## β-Si3N4, -3% strain along the [1-100] axis, no transverse cell relaxation
r²SCAN results
remark: without LO-TO splitting
highest zone-center phonon frequency: 1104 cm-1
experimental value: unstrained Si3N4 (beta, P63/m): highest zone-centre phonon = 1045 cm⁻¹ (ceramic, 300 K, micro-Raman)

## tetragonal calcium tin oxide CaSnO2 (P4mm)
optB88-vdW results
remark: without LO-TO splitting
highest zone-center phonon frequency: 431 cm-1